Simulation summary

* AuCsI₆ (space group P-1): HSE06 theoretical least direct gap 1.69 eV, theoretical band gap with spin-orbit coupling 1.28 eV, theoretical least direct gap with spin-orbit coupling 1.57 eV
* copper(II) fluoride (CuF₂) (space group C2/m): HSE06 theoretical least direct gap 4.04 eV
* CaCs₂I₆Mn (space group P-3m1): r²SCAN+U+rVV10 theoretical least direct gap 3.27 eV, theoretical band gap with spin-orbit coupling 3.11 eV
* AgAuF₇ (space group Pnma): r2SCAN theoretical least direct gap 0.98 eV, theoretical band gap with spin-orbit coupling 0.91 eV
* AgF₆KSe (space group P312): HSE06 theoretical least direct gap 5.54 eV, theoretical band gap with spin-orbit coupling 5.33 eV, theoretical least direct gap with spin-orbit coupling 5.38 eV
* MnAlSi (space group I4mm): HSE06 theoretical least direct gap 2.32 eV, theoretical band gap with spin-orbit coupling 2.02 eV
* lanthanum yttrium sulfide (LaYS₃) (space group Pnma): HSE06 theoretical least direct gap 1.62 eV, theoretical band gap with spin-orbit coupling 1.61 eV [experiment: LaYS3 (P21/m): band gap = 2.0 eV (at an unstated temperature)]
* Cl₄CuFr (space group C2/c): HSE06 theoretical least direct gap 1.77 eV, theoretical band gap with spin-orbit coupling 1.74 eV, theoretical least direct gap with spin-orbit coupling 1.76 eV
* Ac₂GeI₂ (space group R-3m): HSE06 theoretical least direct gap 0.87 eV, theoretical band gap with spin-orbit coupling 0.79 eV, theoretical least direct gap with spin-orbit coupling 0.79 eV
* NbO₄Si (space group I4₁/amd): GW (G0W0 from r²SCAN) theoretical least direct gap 2.72 eV, theoretical band gap with spin-orbit coupling 2.33 eV, quasiparticle weight at valence top 0.76, quasiparticle weight at conduction bottom 0.76
* CuSe₂Y (space group P-42₁m): HSE06 theoretical least direct gap 2.01 eV, theoretical band gap with spin-orbit coupling 2.01 eV
* H₂InO₁₄Rb₃Si₅ (space group Cc): HSE06 theoretical least direct gap 6.06 eV, theoretical band gap with spin-orbit coupling 6.06 eV
* Ag₃Br₇Ru (space group Cm): HSE06 theoretical least direct gap 0.91 eV
* Br₃PdTl (space group C2/c): HSE06 theoretical least direct gap 1.87 eV, theoretical band gap with spin-orbit coupling 1.70 eV, theoretical least direct gap with spin-orbit coupling 1.85 eV
* OPmSbZn (space group P4/nmm): HSE06 (remark: 4f levels left out) theoretical least direct gap 0.90 eV, theoretical band gap with spin-orbit coupling 0.67 eV, theoretical least direct gap with spin-orbit coupling 0.69 eV
* Na₂O₆Si₂Zn (space group C2/c): r2SCAN theoretical least direct gap 4.29 eV
* Cs₂I₆Tc (space group Fm-3m): HSE06 theoretical least direct gap 1.80 eV
* MgSO3 (space group R-3): HSE06 theoretical least direct gap 6.46 eV, theoretical band gap with spin-orbit coupling 6.44 eV
* AcCeRb₂S₄ (space group P2/m): HSE06 theoretical least direct gap 3.19 eV
* GaVMoO6 (space group P42nm): HSE06 theoretical least direct gap 1.83 eV
* MnSe₄Zr (space group P2/m): HSE06 theoretical least direct gap 0.46 eV
* Na2Mg2US6 (space group C2/m): HSE06 theoretical least direct gap 2.30 eV, theoretical band gap with spin-orbit coupling 2.09 eV, theoretical least direct gap with spin-orbit coupling 2.12 eV
* CuMgMn3O8 (space group C2/m): r²SCAN+U theoretical least direct gap 0.85 eV
* Cs₂F₆InRb (space group Fm-3m): r2SCAN theoretical least direct gap 6.60 eV
* CaI₄Mn (space group C2/m): HSE06 theoretical least direct gap 3.75 eV, theoretical band gap with spin-orbit coupling 3.60 eV
* Br₃NaRb₂ (space group C2/c): HSE06 theoretical least direct gap 5.28 eV, theoretical band gap with spin-orbit coupling 5.13 eV, theoretical least direct gap with spin-orbit coupling 5.13 eV
* Na3Rh2USe6 (space group C2/m): HSE06 theoretical least direct gap 0.54 eV
* LaO₄TiTl (space group P4/nmm): HSE06 theoretical least direct gap 3.57 eV, theoretical band gap with spin-orbit coupling 3.36 eV, theoretical least direct gap with spin-orbit coupling 3.38 eV
* lead germanate (Pb₅Ge₃O₁₁) (space group P-6): HSE06 theoretical least direct gap 3.46 eV, theoretical band gap with spin-orbit coupling 3.24 eV, theoretical least direct gap with spin-orbit coupling 3.29 eV [experiment: Pb5Ge3O11 (P3): band gap = 3.2 eV (single crystal, approximate)]
* CsRbSiTe₃ (space group C2/m): HSE06 theoretical least direct gap 1.78 eV, theoretical band gap with spin-orbit coupling 1.66 eV, theoretical least direct gap with spin-orbit coupling 1.71 eV
* F₃Fe₂O (space group Cmcm): HSE06 theoretical least direct gap 2.85 eV
* Bi2ZnTiO6 (space group Cm): HSE06 theoretical least direct gap 3.71 eV, theoretical band gap with spin-orbit coupling 2.42 eV, theoretical least direct gap with spin-orbit coupling 3.52 eV